| Crystal | Space group | Case | observed | Functional | Remark | Result |
|---|---|---|---|---|---|---|
| Co2Au2GaSb | P-6m2 | - | - | PBEsol+DMFT | - | largest lasting moment of a d shell in the paramagnet 0.379 μB; largest instantaneous moment of a d shell 1.423 μB; mass enhancement of the quasiparticles 1.563 |
| Gd₂AgZn | P4/mmm | - | - | MS-B86bl | - | density of states within about 0.2 eV of the Fermi level 0.728 states/eV per atom; mean Fermi velocity 3.517 10⁵ m/s; spin polarisation near the Fermi level 17.77 %; largest spin moment on one atom 7.007 μB |
| Ba3Sc2Cu2O5S2 | I4/mmm | - | - | MACE-MPA-0 (machine-learned potential) | - | lowest optical phonon at the zone centre (negative if imaginary) 14.30 cm⁻¹ |
| SrPtGe | P2₁3 | - | - | PBEsol | - | reflectance at 589 nm 49.68 %; refractive index at 589 nm 2.945; extinction coefficient at 589 nm 2.801; refractive index at 193 nm 1.490; extinction coefficient at 193 nm 1.514 |
| Ta₉Nb₂ | C2/m | - | - | BEEF-vdW | - | density of states within about 0.4 eV of the Fermi level 1.361 states/eV per atom |
| trirutile-type magnesium ditantalate | - | - | refractive index 2.18 (along c, direct focusing in a polarizing microscope) | HSE06+BSE | - | binding energy of the lowest direct exciton 0.447 eV; refractive index at 589 nm with excitons 2.320 |
| C₂H₈N₆NiS₂ | P2₁/c | under an applied pressure of 4 GPa | - | optB88-vdW | doubtful | hole mass (harmonic mean over directions) 4.089 m_e |
| Sc4FeCo3 | P4/mmm | - | - | rMS-RPBEl | doubtful | density of states within about 0.2 eV of the Fermi level 0.562 states/eV per atom |
| AuInS₂ | P4₂/m | (001) biaxial strain, ε = +1% | - | HSE06 | - | volume 35.2 Å³ per atom |
| AuSnBi | I4mm | - | - | HSE06 | doubtful | mean Fermi velocity 9.525 10⁵ m/s |
| Zr₂AgAuCd₄ | Amm2 | - | - | r2SCAN | - | density 9.598 g/cm³; mean distance to the nearest neighbour 2.897 Å; lattice constant a 4.584 Å; lattice constant b 7.000 Å; lattice constant c 10.10 Å; mean distance from the Cd site to its 11 nearest neighbours 3.029 Å |
| KC2N2I | C2/m | +2% uniaxial strain along [010] | - | HSE06 | - | calculated band gap 5.95 eV |
| RbTlCu₂F₆ | I422 | under an applied pressure of 4 GPa | - | r2SCAN | - | density of states within about 0.2 eV of the Fermi level 0.322 states/eV per atom |
| YLu₂Sc₃Pd₆ | Immm | ε_[001] = -0.5%, uniaxial | - | HISS | - | density of states within about 0.4 eV of the Fermi level 0.473 states/eV per atom |
| WGaI₆ | F4̄3m | - | - | PET-MAD-S 1.6 (machine-learned potential) | - | lowest optical phonon at the zone centre (negative if imaginary) -72.91 cm⁻¹ |
| Hf2Si | I4/mcm | - | formation enthalpy -190 kJ/mol (298 K) | PBEsol | - | formation energy -0.80 eV per atom |